Within r²SCAN, delafossite LaCuO2 (space group R-3m) (remark: without LO-TO splitting) is found to have a highest-frequency Γ mode without LO–TO splitting of 651 cm-1. When it is measured, the highest zone-centre phonon is 652 cm⁻¹ (3-layer polytype, powder, Raman).

Within r²SCAN, β-dimagnesium silicide (T/K = 600) is found to have a lattice thermal conductivity of 5.9 W m⁻¹ K⁻¹, a lattice thermal conductivity κ_l in the absence of isotopic disorder of 6.1 W m⁻¹ K⁻¹, a lattice thermal conductivity κ_L for 100 nm grains of 4.7 W m⁻¹ K⁻¹, a phonon thermal diffusivity D_ph of 3.1 mm²/s, a C_V of 1.90 MJ/(m³ K) and a heat-capacity-weighted anharmonic phonon linewidth as a percentage of frequency of 3.2.

rhombohedral WZn2MgO6 (space group R3) (T/K = 300) was studied in r²SCAN, where its lattice thermal conductivity equals 2.7 W m⁻¹ K⁻¹, its lattice thermal conductivity κ_l in the absence of isotopic disorder equals 2.7 W m⁻¹ K⁻¹, its lattice thermal conductivity κ_L for 100 nm grains equals 2.0 W m⁻¹ K⁻¹, its phonon thermal diffusivity D_ph equals 0.90 mm²/s, its C_V equals 2.98 MJ/(m³ K) and its heat-capacity-weighted anharmonic phonon linewidth as a percentage of frequency equals 4.3.

Within r2SCAN+U, orthorhombic V3ZnO8 (space group Iba2) is found to have an upper limit of the phonon spectrum of 1015 cm-1, a mean phonon frequency of 404 cm-1, a Debye temperature Θ_D based on the mean phonon frequency ⟨ω⟩ of 774 K, a widest phononic band gap of 46 cm-1, a ZPVE of 75.1 meV atom⁻¹ and a c_v at 298 K of 0.628 J g⁻¹ K⁻¹.

layered hexagonal MoMgN2 was studied in r²SCAN, where its vibrational free energy at 50 K equals 85 meV atom⁻¹, its vibrational free energy at 100 K equals 84 meV atom⁻¹, its vibrational free energy at 200 K equals 81 meV atom⁻¹, its vibrational free energy at 298 K equals 71 meV atom⁻¹, its vibrational free energy at 600 K equals 10 meV atom⁻¹ and its vibrational free energy at 1000 K equals -125 meV atom⁻¹.

rhombohedral Ba3NaSbO6 (space group R-3c) was studied in r²SCAN, where its atomic volume equals 17 Å^3/atom.

Within r2SCAN+SOC, electron transport in rhombohedral CdK4As2 (space group R-3m) (remark: The undoped crystal's own electrons and holes change the coefficient by 10 μV/K or more up to 10¹⁸ per cm³ at 900 K, and the second set's often at heavier doping and lower temperature too. Those values hang on the gap, and on giving electrons and holes the same relaxation time. r2SCAN usually makes a gap too narrow. HSE06 gives these bands a gap of 1.28 eV) is found to have a max. power factor/τ (T = 300 K) of 2.1 ×10¹⁰ W/(m K² s), a max. power factor/τ (T = 600 K) of 5.9 ×10¹⁰ W/(m K² s) and a max. power factor/τ (T = 900 K) of 13 ×10¹⁰ W/(m K² s).

Within r2SCAN+rVV10, tetragonal In5AgSe4S4 (space group P-42m) is found to have a mean vibrational wavenumber of the Ag sublattice of 75 cm-1, a mean vibrational wavenumber of the In sublattice of 123 cm-1, a mean vibrational wavenumber of the Se sublattice of 146 cm-1 and a mean vibrational wavenumber of the S sublattice of 241 cm-1.